NiPS$_3$ (No. 12), +3% biaxial strain in the (001) plane | PBE+D3(BJ) | calculated E$_g$ 0.47 eV [experiment: unstrained NiPS3 (monoclinic layered, C2/m): band gap = 1.8 eV (single crystal, spectroscopic ellipsometry)]
10H-SiC (No. 156), +1.2% biaxial strain in the (0001) plane | HSE06@PBE | calculated E$_g$ 2.86 eV [experiment: unstrained SiC (phase not stated): band gap = 2.3 eV (298 K, one of two polymorphs)]